{"compound": "HfTaGe4", "space_group": "C2/m", "method": "r2SCAN+SOC", "calculated bandgap energy [eV]": 0.00}
{"compound": "Au2CuSn", "space_group": "R3m", "system": "-0.5% biaxial strain parallel to (10-10)", "method": "vdW-DF-cx", "mean density of states in a window of roughly ±0.2 eV centred on E_F [states/eV per atom]": 0.354, "Fermi velocity averaged over the Fermi surface [10⁵ m/s]": 9.482, "strain energy [meV/atom]": 0.332, "direction-averaged in-plane stress σ_ip (positive for tension) [GPa]": -0.395}
{"compound": "Y3Ru2Au", "space_group": "P4/mmm", "system": "+3% uniaxial strain along [100], other dimensions held", "method": "PET-OMAD-S (machine-learned potential)", "lowest Γ-point phonon frequency excluding acoustic modes (imaginary reported as negative) [cm-1]": 53.98}
{"compound": "W2B", "space_group": "I4/mcm", "system": "-0.75% biaxial strain parallel to (110)", "method": "DFT (PBEsol)", "remark": "without LO-TO splitting", "highest-frequency Γ mode without LO–TO splitting [cm-1]": 602}
{"compound": "B2Cl3I3", "space_group": "Pm", "system": "at p = 1.5 GPa", "method": "r2SCAN+D3(BJ)", "remark": "without LO-TO splitting", "highest-frequency Γ mode without LO–TO splitting [cm-1]": 916}
{"compound": "Na2YBiO4", "space_group": "P2/m", "method": "SevenNet-l3i5 (machine-learned potential)", "V/N [Å^3/atom]": 14.9}
{"compound": "ZnSe", "system": "ε_[110] = +2.25%, uniaxial", "method": "DD-RSH-CAM", "calculated minimum vertical band gap [eV]": 2.873, "measured": "unstrained ZnSe (cubic, F-43m): band gap 2.8 eV"}
{"compound": "Li2ZnBr4", "space_group": "P-42m", "method": "DFT (PBEsol)", "V/N [Å^3/atom]": 26.6, "measured": "Li2ZnBr4 (Pnma): volume 24.79 Å³/atom (diffraction)"}
{"compound": "In4As2NP", "space_group": "Cm", "system": "ε_[001] = +3%, uniaxial", "method": "DFT (PBEsol)", "strain energy [meV/atom]": 4.638, "applied uniaxial stress (σ > 0 for tension) [GPa]": 2.102}
{"compound": "In3PAs2", "space_group": "Imm2", "method": "PET-MAD-S 1.6 (machine-learned potential)", "formation enthalpy [eV atom⁻¹]": -0.38}
{"compound": "In3Al2P4As", "space_group": "Imm2", "method": "DFT (r2SCAN)", "formation enthalpy [eV atom⁻¹]": -0.50}
{"compound": "Cu2ZnHfSe4", "space_group": "I-42m", "method": "DFT (r2SCAN)", "remark": "without LO-TO splitting", "highest-frequency Γ mode without LO–TO splitting [cm-1]": 238}
{"compound": "MgCu3", "space_group": "I4/mmm", "method": "r2SCAN+D3(BJ)", "mean density of states in a window of roughly ±0.2 eV centred on E_F [states/eV per atom]": 0.283, "Fermi velocity averaged over the Fermi surface [10⁵ m/s]": 11.15}
{"compound": "CaZrP2O8", "space_group": "P-3m1", "method": "DFT (LDA)", "V/N [Å^3/atom]": 12.6}
{"compound": "Ca2NiPtIn4", "space_group": "Amm2", "method": "hybrid DFT (HSE06)", "mean density of states in a window of roughly ±0.2 eV centred on E_F [states/eV per atom]": 0.354, "polycrystalline shear modulus in the Voigt-Reuss-Hill approximation [GPa]": 34.70, "Young's modulus (Voigt–Reuss–Hill average) [GPa]": 88.85, "ν_VRH": 0.280, "aggregate compressional wave velocity V_P [km s⁻¹]": 3.909, "transverse sound velocity v_t of the polycrystalline aggregate [km s⁻¹]": 2.161}
{"compound": "Ga2PAs", "space_group": "Pmc21", "method": "DFT (PBEsol)", "V/N [Å^3/atom]": 21.3}